When RbNaCdTeSe [Ama2, No. 40] is calculated with RS-DDH, the calculated E_g is 2.64 eV.
We ran HSE06 on the (110) surface of Ta3Mo2Fe [P4/mmm] (6.7 Å film) and found that its calculated E_g is 0.00 eV.
When the (100) surface plane of MgGa₂Al₂ intermetallic [I4/mmm, No. 139] (thickness t = 6.2 Å) is calculated with r2SCAN, the calculated E_g is 0.00 eV.
We ran PBEsol+SOC on Cu3NiO4 [Fmmm] and found that its calculated E_g is 0.00 eV.
When a 2D sheet of SbVS₄ [C2/m, No. 12] (2-layer slab) is calculated with HSE06+D3(BJ) (remark: doubtful), the calculated E_g is 0.26 eV.
When the (110) lead hafnium oxide surface [C2/m, No. 12] (thickness t = 14.9 Å) is calculated with HSE06, the calculated E_g is 3.49 eV. Experiment gives bulk PbHfO3 (perovskite, Pbam) a band gap of 3.4 eV (optical measurement).
When the (112̄0) surface plane of potassium scandium oxide (KScO₂) [P6₃/mmc, No. 194] (thickness t = 6.4 Å) is calculated with HSE12, the calculated E_g is 4.05 eV.
When the (010) In₃AsS₃ surface [Cm, No. 8] (thickness t = 6.1 Å) is calculated with LDA, the calculated E_g is 0.83 eV.